First-principles data

YAM (Al$_2$Y$_4$O$_9$) by DFT-r2SCAN -> volume 13.6 Å³/atom; vs measured: volume = 13.60 Å³/atom (293 K, diffraction)
geikielite (TiMgO$_3$) (R$\bar{3}$, No. 148) by DFT-r2SCAN -> volume 10.2 Å³/atom; vs measured: volume = 10.26 Å³/atom (diffraction)
MgTe$_{0.5}$Se$_{0.5}$ (P6$_3$mc, No. 186), random alloy by r2SCAN+rVV10 -> volume 29.5 Å³/atom
SbS$_2$O$_8$ (P$\bar{3}$m1, No. 164) by r2SCAN+rVV10 -> volume 13.2 Å³/atom
CuCrSe2 (R3m) by DFT-r2SCAN -> volume 19.1 Å³/atom; vs measured: volume = 18.89 Å³/atom (diffraction)
NbTi$_4$C$_4$ (I4/m, No. 87) by DFT-r2SCAN -> volume 11.5 Å³/atom
Sc0.5Y0.5Se (Fm-3m), random alloy by DFT-r2SCAN -> volume 22.2 Å³/atom
CdCu$_2$GeSe$_3$S (Cm, No. 8) by DFT-r2SCAN -> volume 22.2 Å³/atom
Y0.5Ca0.5Ge (Cmcm), random alloy by DFT-r2SCAN -> volume 23.5 Å³/atom
MnBaF$_4$ (Cmc2$_1$, No. 36) by r2SCAN+U -> volume 15.9 Å³/atom; vs measured: volume = 16.13 Å³/atom (296 K, diffraction)
FeLaB (P4/nmm, No. 129) by r2SCAN+rVV10 -> volume 18.3 Å³/atom
CuNiSrBa (R3m, No. 160) by r2SCAN+rVV10 -> volume 31.3 Å³/atom
La$_2$O$_4$ (C2/m, No. 12) by DFT-r2SCAN -> volume 15.5 Å³/atom
BaPtF6 (R-3m) by DFT-r2SCAN -> volume 14.7 Å³/atom
BiTaO4 (P-1) by DFT-r2SCAN -> volume 13.6 Å³/atom; vs measured: BiTaO4 (Pnna): volume = 13.72 Å³/atom (diffraction)
AgInTe0.2S1.8 (I-42d), random alloy by r2SCAN+rVV10 -> volume 25.0 Å³/atom
Cu0.65Ag0.35GaTe2 (I-42d), random alloy by r2SCAN+rVV10 -> volume 28.0 Å³/atom
CaBe2Ge2-type Ni$_2$LaAs$_2$ by DFT-r2SCAN -> volume 17.0 Å³/atom
ScMn0.5Ag0.5Ge (P-62m), random alloy by DFT-r2SCAN -> volume 17.9 Å³/atom
SrCaNi3 (P3m1) by r2SCAN+rVV10 -> volume 23.3 Å³/atom
Y$_{0.5}$Ca$_{0.5}$B$_6$ (Pm$\bar{3}$m, No. 221), random alloy by DFT-r2SCAN -> volume 9.9 Å³/atom
Ni$_2$ThB$_2$C (I4/mmm, No. 139) by DFT-r2SCAN -> volume 11.4 Å³/atom
AlSc$_3$N$_2$ (P6$_3$/mmc, No. 194) by DFT-r2SCAN -> volume 14.5 Å³/atom
SnZnCu$_2$S$_4$ (I$\bar{4}$, No. 82) by DFT-r2SCAN -> volume 19.8 Å³/atom; vs measured: volume = 20.02 Å³/atom (293 K, diffraction)